First-principles data

Experiment gives unstrained NbC (Fm-3m) a volume of 11.16 Å³/atom (diffraction). Calculations on rock-salt NbC (-1.6% biaxial strain in the (110) plane) with MEAM (force field) yield a cell volume per atom of 11.6 A^3/atom.

In the lab, SiC (51-layer polytype, R3m) shows a volume of 10.34 Å³/atom (diffraction). Calculations on tetragonal SiC in P-4m2 with SCAN+rVV10 yield a cell volume per atom of 10.5 A^3/atom.

Calculations on tetragonal potassium lanthanum bromide (KLaBr4) in P4/mmm with HSE06 hybrid DFT yield a cell volume per atom of 34.7 A^3/atom.

With GGA-PBEsol, we obtain for rhombohedral yttrium scandium aluminum oxide (Y2ScAlO6) in R-3 a cell volume per atom of 11.2 A^3/atom.

With GGA-PBEsol, we obtain for orthorhombic Nb5Pb intermetallic in Cmmm (-1% biaxial strain in the (010) plane) a cell volume per atom of 18.2 A^3/atom.

With rSCAN, we obtain for hexagonal ScV2 intermetallic in P6/mmm (+3% biaxial strain in the (0001) plane) a cell volume per atom of 17.0 A^3/atom.

Calculations on monoclinic ordered Ba0.25Sr0.75PtTe in C2/m (+1% uniaxial strain along [010]) with r2SCAN meta-GGA yield a cell volume per atom of 27.3 A^3/atom.

When unstrained Pt5Ga3 (Cmmm) is measured, the volume is 14.74 Å³/atom (diffraction). With r2SCAN meta-GGA, we obtain for Pt5Ga3 in Pbam (-2% uniaxial strain along [001]) a cell volume per atom of 14.9 A^3/atom.

Calculations on Rb4ZnCdPbSn in Cm with HSE06 hybrid DFT yield a cell volume per atom of 42.4 A^3/atom.

With DFT-LDA, we obtain for trigonal ordered GaTe0.5S0.5 in P3m1 (P3m1 order with 17% unlike pairs) a cell volume per atom of 24.7 A^3/atom.

Calculations on tetragonal NpAsTe in P4/nmm (+2% uniaxial strain along [001]) with GGA-PBEsol yield a cell volume per atom of 24.0 A^3/atom.

With DFT-LDA, we obtain for trigonal ZrP2O6Cl2 in P-3m1 a cell volume per atom of 15.4 A^3/atom.

With r2SCAN meta-GGA, we obtain for orthorhombic ordered Mg0.4Cd0.2Hg0.4Te in C222_1 a cell volume per atom of 34.7 A^3/atom.

With GGA-PBEsol, we obtain for Au4NiCd in P4/mmm a cell volume per atom of 16.2 A^3/atom.

Calculations on Na2LaYSe4 in P2/m with GGA-PBEsol yield a cell volume per atom of 26.3 A^3/atom.

With PET-OMAD-S (machine-learned potential), we obtain for HfTa in Pm-3m (-2.25% biaxial strain in the (001) plane) a cell volume per atom of 19.3 A^3/atom.